Computed values

- SrZn2N2 [P-3m1]: PET-OMAD-S (machine-learned potential) lowest optical phonon at the zone centre (negative if imaginary) 130.9 cm⁻¹
- ordered Hf0.5Zr0.5As2 [Pmn2_1], -1.5% biaxial strain in the (100) plane: DFT-PBE theoretical band gap 0.00 eV
- AgCrSe2 [R3m]: DFT (LDA) theoretical band gap 0.21 eV [expt.: band gap 0.5 eV (ordered layered phase, single crystal, optical conductivity from reflectivity)]
- ilmenite TiMgO3, at 2.5 GPa: PBE+D2 theoretical band gap 3.67 eV [expt.: TiMgO3 (geikielite, R-3) at ambient pressure: band gap 3.7 eV]
- ordered HgS0.75Se0.25 [P3m1]: DFT-PBEsol theoretical band gap 0.00 eV
- PbSi5C5Sn [Cm]: DFT-PBEsol density 5.469 g/cm³, mean distance to the nearest neighbour 1.987 Å, lattice constant a 12.63 Å, lattice constant b 3.208 Å, lattice constant c 8.160 Å, β of the conventional cell 104.7 °
- Ti3SrBa2O9 [Pmm2], +0.5% uniaxial strain along [100]: SevenNet-l3i5+D3(BJ) (machine-learned potential) energy relative to the unstrained cell 0.207 meV/atom, uniaxial stress, positive in tension 1.042 GPa
- ordered PbSn2Se1.5Te1.5 [P2/m]: DFT-PBEsol shortest distance from Te to its first shell of neighbours 3.099 Å, longest distance from Te to its first shell of neighbours 3.180 Å
- Sn2TiSSe5 [P3m1], +1.5% uniaxial strain along [11-20]: DFT (LDA) energy relative to the unstrained cell 1.574 meV/atom, uniaxial stress, positive in tension 1.555 GPa
- Li2Si2O5 [Ccc2]: DFT-PBEsol (remark: doubtful) hole mass (harmonic mean over directions) 3.917 m_e
- Sn3Se5S, 2D form, +3% biaxial strain in its plane: DFT-PBE energy relative to the unstrained cell 16.61 meV/atom, mean in-plane stress, positive in tension 1.966 N/m
- HfTeSe [P3m1]: WC density of states within about 0.2 eV of the Fermi level 0.215 states/eV per atom, mean Fermi velocity 3.973 10⁵ m/s